Calculated properties

Compound & Space group & Case & Functional & Remark & Result & expt. \\
\hline
NbW3Se8 & No. 44 & 2 GPa & GGA-PBE & doubtful & DOS within ~0.4 eV of EF 0.264 states/eV per atom & - \\
BaCdFeH6 & F-43m & - & HSE06 hybrid DFT & - & calculated band-gap energy 2.99 eV & - \\
Li2TaNbO6 & R-3 & - & DFT-LDA & - & heat of formation -3.00 eV/atom & - \\
TiZn2 & No. 194 & - & WC & - & DOS within ~0.4 eV of EF 0.695 states/eV per atom; DOS spin polarization near EF -12.36 %; largest on-site spin moment 0.915 Bohr magnetons & - \\
ordered Cd0.25Hg0.25Zn0.5S & No. 156 & - & r2SCAN meta-GGA & - & harmonic mean of the directional hole effective masses 0.365 m_e & - \\
GeBiSb3S7 & No. 156 & - & r2SCAN meta-GGA & doubtful: it includes the strain energy of another functional's geometry & heat of formation -0.25 eV/atom & - \\
trinickel phosphide (Ni3P) & No. 194 & - & revPBE & doubtful: it includes the strain energy of another functional's geometry & heat of formation -0.19 eV/atom & Ni3P (I-4): formation enthalpy -192 kJ/mol (give or take 0.021, interpolated from the trend with composition, by direct drop calorimetry) \\
SrFe2HfO6 & R3 & +3% biaxial strain in the (0001) plane, other dimensions held & r2SCAN meta-GGA & - & net magnetization 0.00 Bohr magnetons per atom & - \\
ZrNb3Si4 & No. 6 & 2 GPa & SevenNet-0 (machine-learned potential) & - & volume 15.9 Å³/atom & - \\
InAlNSb & No. 115 & - & r2SCAN meta-GGA & - & softest optical mode frequency at q = 0 (negative if unstable) 35.39 cm-1 & - \\
Cu2O & Pn-3m & +1.5% uniaxial strain along [110] & SCAN & - & calculated Eg (direct) 0.780 eV & unstrained Cu2O (cuprite, Pn-3m): band gap 2.1 eV \\
BiSbSTe2 & No. 160 & biaxially strained by +1% in the (0001) plane & r2SCAN+D4 & - & calculated Eg (direct) 0.996 eV & - \\